| crystal | symmetry | system | theory | remark | result | experimental value |
|---|---|---|---|---|---|---|
| Ba1 Ca1 O6 Ti2 | R3, #146 | - | LDA+U | - | mean atomic volume 12.8 A^3/atom | - |
| Cl1 Li1 O1 Rb2 | P4/mmm, #123 | - | HSE12s | - | calculated E<sub>gap</sub> 3.47 eV | - |
| MgHg2Zn3Te6 | P3m1 | -3.6% uniaxial strain along [0001], other dimensions held | BLYP+U | - | strain-induced change in total energy 9.586 meV/atom; uniaxial tensile stress (negative in compression) -2.491 GPa | - |
| C3 Si1 Ti4 | Pmm2, #25 | - | rev-vdW-DF2 | doubtful: it includes the strain energy of another functional's geometry | ΔE<sub>f</sub> -0.32 eV per atom | - |
| C2 Ge3 Si3 | Pmm2, #25 | at 3 GPa | SevenNet-0 (machine-learned potential) | doubtful: it relaxed to a cell whose proportions differ from the given one's by over 8% | lowest q = 0 optical phonon frequency ν<sub>opt</sub> (minus sign if imaginary) 84.63 cm⁻¹ | - |
| O12 W1 Y6 | R-3, #148 | +1.2% uniaxial strain along [0001] | r2SCAN | - | calculated minimum vertical band gap 3.575 eV | - |
| ScPdPtSn | F-43m | - | r²SCAN+SOC | - | ΔE<sub>f</sub> -0.93 eV per atom | - |
| Cu1 K1 Na4 O2 Se1 | P4/mmm, #123 | - | LDA+U | - | calculated E<sub>gap</sub> 1.59 eV | - |
| C5 Mo1 Si3 Ti1 | P3m1, #156 | +2% biaxial strain in the (0001) plane, other dimensions held | LDA+SOC | - | electronic density of states near the Fermi level (within about 0.2 eV) 0.337 states/eV per atom | - |
| Cd2 S3 Te1 Zn2 | R3m, #160 | - | HISS+SOC | - | calculated E<sub>gap</sub> 0.52 eV | - |
| cubic diamond (C) | - | +2.4% biaxial strain in the (110) plane, other dimensions held | MS0 | - | calculated minimum vertical band gap 6.235 eV | unstrained C (diamond, Fd-3m): smallest direct gap = 7.3 eV (Γ25'v to Γ15c) |
| Pd1 Si2 Y1 | R-3m, #166 | - | r2SCAN | - | phonon-limited basal-plane resistivity at 300 K 22.71 μΩ cm; phonon-limited resistivity along the c axis at 300 K 27.89 μΩ cm; electron-phonon coupling constant λ 0.535; electronic mean free path at T = 300 K 7.424 nm | - |
| Ir1 Sn1 Te1 | P2<sub>1</sub>/c, #14 | -3% biaxial strain in the (001) plane | r2SCAN | - | lowest q = 0 optical phonon frequency ν<sub>opt</sub> (minus sign if imaginary) 70.44 cm⁻¹ | - |
| 2H-CuAlO2 | P63/mmc | -1.5% uniaxial strain along [1-100] | r2SCAN | - | lattice parameter a 2.813 angstrom; lattice parameter c 11.34 angstrom; crystal density 5.189 g/cc; average nearest-neighbor distance 1.871 angstrom; shortest Al–X distance (X in the first shell) 1.885 angstrom; first-shell Al bond distance (max.) 1.903 angstrom | unstrained CuAlO2 (P63/mmc): a = 2.858, c = 11.293 Å (diffraction); unstrained CuAlO2 (rhombohedral, R-3m): density = 5.104 g/cm³ (X-ray) |
| AuPdIn | C2/m | - | r2SCAN | - | ΔE<sub>f</sub> -0.38 eV per atom | - |
| Al1 La1 Zn1 | P4/nmm, #129 | - | PBEsol | - | calculated E<sub>gap</sub> 0.00 eV | - |